Computed values

Formula & Symmetry & Functional & Calculated energy gap [eV] & expt. \\
\hline
ThB4O8 & Pnma & HSE & 6.76 & - \\
LiB4N4 & C2/m & r2SCAN+rVV10 & 0.00 & - \\
alpha-bismuth(III) telluride & - & HSE & 0.91 & band gap = 0.13 eV (rhombohedral tetradymite, earlier experiments) \\
Na2Zn11S12 & P-3m1 & HSE & 3.17 & - \\
Cr22VReO72 & Pm & HSE & 1.59 & - \\
AgHg2GaS4 & I-42m & HSE & 1.19 & - \\
Mn3Al2Si4 & C222 & r²SCAN & 0.14 & - \\
KSrCa3Co8GaGe7 & I4mm & HSE & 0.00 & - \\